Computed values

GGA-PBEsol predicts that VSn [I4/mmm] has a mean atomic volume of 18.6 Å3/atom. GGA-PBEsol gives vanadium copper rhenium arsenide (V4CuRe3As4) [I4mm, #107] a mean atomic volume of 14.1 Å3/atom. r²SCAN gives BaAgSeF [P4/nmm, #129] a mean atomic volume of 22.5 Å3/atom. r2SCAN+SOC predicts that ordered GaAs0.75Sb0.25 [P-4m2, #115] has a mean atomic volume of 24.2 Å3/atom. HSE06 predicts that V4AuGa intermetallic [Cmmm, #65] has a mean atomic volume of 14.1 Å3/atom. GGA-PBEsol gives Mg2CdSc6Zn3 intermetallic [Cmmm, #65] a mean atomic volume of 20.0 Å3/atom. HISS gives francium yttrium selenide (FrYSe2) [R-3m, #166] a mean atomic volume of 33.1 Å3/atom. PET-OMAD-S (machine-learned potential) predicts that Hf2Zn intermetallic [I4/mmm, #139] has a mean atomic volume of 19.1 Å3/atom. PET-MAD-S 1.6 (machine-learned potential) predicts that AlBP2 [P3m1, #156] has a mean atomic volume of 15.9 Å3/atom. MS0 predicts that ordered Zr0.5Ti0.5NiGe2 [P4mm, #99] (under 10 GPa pressure) has a mean atomic volume of 14.1 Å3/atom. LDA predicts that Cu has a mean atomic volume of 10.9 Å3/atom. As measured, it has a volume of 11.83 Å³/atom (diffraction). PET-OMAD-S (machine-learned potential) gives TiIn intermetallic [P4/mmm, #123] a mean atomic volume of 18.4 Å3/atom. GGA-PBEsol gives ZrRhBi [F-43m] (-1% biaxial strain in the (001) plane) a mean atomic volume of 21.2 Å3/atom. r²SCAN gives rhombohedral LaFeO3 [R-3c] a mean atomic volume of 12.2 Å3/atom. Experiment gives LaFeO3 (Pnma) a volume of 12.11 Å³/atom (diffraction). GGA-PBEsol gives MgScPdIn [F-43m] a mean atomic volume of 18.7 Å3/atom. r2SCAN+SOC gives Li2HfZn3 [P4/mmm] a mean atomic volume of 15.4 Å3/atom. GGA-PBEsol gives Ta2Ru3IrAl2 [P4mm] a mean atomic volume of 14.4 Å3/atom. GGA-PBEsol gives V3Cr2W7 intermetallic [Immm, #71] (biaxially strained by +2.4% in the (100) plane) a mean atomic volume of 14.6 Å3/atom. GGA-PBEsol gives NaAgN2O6 [R-3] a mean atomic volume of 12.5 Å3/atom. MS1 gives ruthenium platinum oxide (RuPtO4) [Cmmm, #65] (biaxially strained by -2.4% in the (001) plane) a mean atomic volume of 10.4 Å3/atom. PBEsol+D3(BJ) predicts that CdHg4S4Se [R3m] has a mean atomic volume of 25.7 Å3/atom. GGA-PBEsol predicts that chalcopyrite NaPN2 [I-42d] has a mean atomic volume of 10.8 Å3/atom. Experimentally, NaPN2 (I-42d) has a volume of 10.78 Å³/atom (diffraction). GGA-PBEsol gives ordered Mg0.25Cd0.25Zn0.5S [P3m1, #156] a mean atomic volume of 21.4 Å3/atom. PET-OMat-S (machine-learned potential) gives ordered HgS0.25Te0.75 [R3m, #160] a mean atomic volume of 34.4 Å3/atom. TPSS predicts that Zr2TaVN4 [P3m1] has a mean atomic volume of 10.9 Å3/atom. r2SCAN+rVV10 gives PdPtNi2GeSi [P4mm, #99] a mean atomic volume of 12.9 Å3/atom. GGA-PBEsol predicts that stannite-type Cu2CdSnTe4 (uniaxially strained by +2.25% along [100]) has a mean atomic volume of 29.6 Å3/atom. BLYP predicts that sodium thallium aluminum fluoride (NaTl2AlF6) [Fm-3m, #225] has a mean atomic volume of 15.8 Å3/atom. Stillinger-Weber (force field) predicts that Zn4S3Te [R3m] (-3% uniaxial strain along [0001]) has a mean atomic volume of 21.9 Å3/atom. r²SCAN gives Cs3Ga3Sb2AsH3 [R3, #146] a mean atomic volume of 27.1 Å3/atom. MACE-MPA-0 (machine-learned potential) predicts that Al2BNP2 [Cm] has a mean atomic volume of 14.1 Å3/atom. LAK gives ordered Ga0.5Al0.5As0.5Sb0.5 [R3m, #160] (biaxially strained by -1% in the (0001) plane) a mean atomic volume of 26.9 Å3/atom.